Simulation summary

According to r²SCAN-L, V2MoCr (space group Fm-3m) has a calculated energy band gap of 0.00 eV. According to r²SCAN, Sc6YInO12 (space group R-3) (on the lattice of Sc6YGaO12) has a calculated energy band gap of 4.72 eV. At the optB88-vdW level, NaAlP2Se3S3 (space group P1) shows a calculated energy band gap of 1.90 eV. At the HSE06 level, Cd2HfSnO6 (space group R3) (biaxially strained by -3% in the (0001) plane) shows a calculated energy band gap of 3.78 eV. At the HISS level, Al5N2P3 (space group R3m) (uniaxial ε_[11-20] = -2.4%, ε_⊥ = 0) shows a calculated energy band gap of 0.97 eV. According to HSE06, Ag2SnS2Te (space group Cmc21) has a calculated energy band gap of 1.19 eV. According to HSE06, zircon ScVO4 has a calculated energy band gap of 4.25 eV. In the lab, it shows an optical gap of 3.49 eV (77 K, lowest band of the luminescence excitation spectrum). According to GW (G0W0@r²SCAN), CaSnTe2 (space group R-3m) has a calculated energy band gap of 1.64 eV.